Computed values

bond-order (force field) run on WZ gallium(III) arsenide, -0.5% biaxial strain in the (11-20) plane finished: volume = 23 Å³ per atom [lab value: unstrained GaAs (F-43m): volume = 22.59 Å³/atom (diffraction)]
HSE run on beta-trilithium nitride [P63/mmc] finished: volume = 8 Å³ per atom [lab value: Li3N (P6/mmm): volume = 11.36 Å³/atom (diffraction)]